DFT results

Zr3Ru2Si4 (space group C2/m)
functional: PET-OMat-S (machine-learned potential)
volume: 16.6 Å³ per atom

Hf3Ti2Se7Te3 (space group P3m1)
functional: rev-vdW-DF2
volume: 25.2 Å³ per atom

orthorhombic TiWRu3Co2Ni (space group I212121), under 8 GPa pressure
functional: r2SCAN meta-GGA
volume: 12.4 Å³ per atom

monoclinic bismuth tungsten oxide (space group C2/m)
functional: PET-OMAD-S (machine-learned potential)
volume: 13.8 Å³ per atom
observed: volume = 14.40 Å³/atom (diffraction)

CH4N2Te (space group P21/c)
functional: r2SCAN+D3(BJ)
volume: 14.3 Å³ per atom

tetragonal C7Si (space group P-4m2)
functional: SevenNet-0 (machine-learned potential)
volume: 6.5 Å³ per atom

orthorhombic TiSnO4 (space group P212121)
functional: DFT (PBEsol)
volume: 11.7 Å³ per atom

orthorhombic SrSnS2 (space group Amm2)
functional: rev-vdW-DF2
volume: 25.4 Å³ per atom

tetragonal Sc8Fe3RuPd4 (space group I4/mmm)
functional: DFT (PBEsol)
volume: 16.0 Å³ per atom

trigonal Cd5ZnSSe5 (space group P3m1), -2% equibiaxial strain in (0001)
functional: HSE06 hybrid DFT
volume: 26.8 Å³ per atom

Pt2TeSe (space group P4/mmm)
functional: r2SCAN meta-GGA
volume: 19.8 Å³ per atom

hexagonal SrTa4O11 (space group P6322), under 12 GPa pressure
functional: DFT (PBEsol)
volume: 12.2 Å³ per atom
observed: SrTa4O11 (P6322) at ambient pressure: volume = 13.05 Å³/atom (295 K, diffraction)

tetragonal Nb3In (space group P4/mmm)
functional: r2SCAN meta-GGA
volume: 18.9 Å³ per atom
observed: Nb3In (Pm-3n): volume = 18.64 Å³/atom (diffraction)

hexagonal YPt2Sn (space group P63/mmc), under uniaxial strain of -3% in the [1-100] direction
functional: PET-OMAD-S (machine-learned potential)
volume: 19.5 Å³ per atom

orthorhombic CeCoAl4 (space group Cmcm)
functional: PET-OMat-S (machine-learned potential)
volume: 17.6 Å³ per atom

Ac2SeTeH2 (space group P-3m1)
functional: HSE06 hybrid DFT
volume: 23.5 Å³ per atom

chalcopyrite cadmium silicon diarsenide
functional: HSE06 hybrid DFT
volume: 23.9 Å³ per atom

monoclinic CaLaY2Te4 (space group P2/m)
functional: PET-OMat-S (machine-learned potential)
volume: 31.2 Å³ per atom

Sr3MgO4 (space group Pm-3m)
functional: SevenNet-0 (machine-learned potential)
volume: 16.1 Å³ per atom

trigonal PdCo2PtSn2 (space group P3m1)
functional: DFT (PBEsol)
volume: 15.2 Å³ per atom

tetragonal ZrSeS (space group P-4m2), under uniaxial strain of +0.5% in the [100] direction
functional: N12
volume: 24.0 Å³ per atom

triclinic Hf3PtSe8 (space group P-1), atomic ordering with P-1 symmetry
functional: rev-vdW-DF2
volume: 24.1 Å³ per atom

Cd5Hg2Te7 (space group R3m), +3% biaxial strain in the (0001) plane
functional: DFT (PBEsol)
volume: 35.5 Å³ per atom

cubic sodium metaniobate (space group Pm-3m), under 8 GPa pressure
functional: WC
volume: 11.9 Å³ per atom
observed: NaNbO3 (Pm-3m) at ambient pressure: volume = 12.24 Å³/atom (diffraction)

orthorhombic Zr3Ti2Si3 (space group Cmcm)
functional: PET-OMat-S (machine-learned potential)
volume: 18.0 Å³ per atom

monoclinic TlCuSnTe3 (space group P21/m)
functional: DFT (PBEsol)
volume: 28.9 Å³ per atom

tetragonal CH4N2Se (space group P4/nmm), under 1 GPa pressure
functional: MACE-MPA-0+D3(BJ) (machine-learned potential)
remark: doubtful: it relaxed to a cell whose proportions differ from the given one's by over 8%
volume: 11.4 Å³ per atom

trigonal TePCl (space group P3m1)
functional: HSE06+D3
volume: 24.6 Å³ per atom

hexagonal BaAlBO3F2 (space group P63/m), under 4 GPa pressure
functional: DFT (PBEsol)
volume: 11.5 Å³ per atom
observed: BaAlBO3F2 (P63/m) at ambient pressure: volume = 12.12 Å³/atom (diffraction)

HfZr3Mo2Si4 (space group Immm)
functional: DFT (PBEsol)
volume: 16.6 Å³ per atom

monoclinic CaGe2O5, -2.4% equibiaxial strain in (100)
functional: PET-OMat-S+D3(BJ) (machine-learned potential)
volume: 11.2 Å³ per atom
observed: unstrained CaGe2O5 (P1): volume = 11.28 Å³/atom (diffraction)

FeSi (space group P6/mmm)
functional: DFT (PBEsol)
volume: 12.6 Å³ per atom